Calculated properties

Compound, Space group, System, Functional, Volume per atom [Å3/atom], lab value
hexagonal LiMg₂, P6̄m2, -, DFT-LDA, 20.4, -
monoclinic PtPdNi₂Si₄, Pm, uniaxial [010] strain of +0.75%, DFT (PBE), 13.8, -
TaW2MoN4, Amm2, -, MS2, 10.2, -
trigonal Cd₅ZnO₆, P3̄m1, -, SevenNet-0 (machine-learned potential), 13.1, -
hexagonal Pd₃Co₃GeSi₂, P6̄, "spin-polarized, FM", DFT (PBE), 13.1, -
PbSn, F-43m, -, DFT (PBEsol), 37.8, -
rhombohedral SnSiGe₂, R3m, -, DFT-LDA, 23.8, -
A-type praseodymium sesquioxide, P3̄m1, uniaxial [11̄00] strain of -4.5%, DFT (PBE), 15.3, unstrained Pr2O3 (P321): volume 15.40 Å³/atom (diffraction)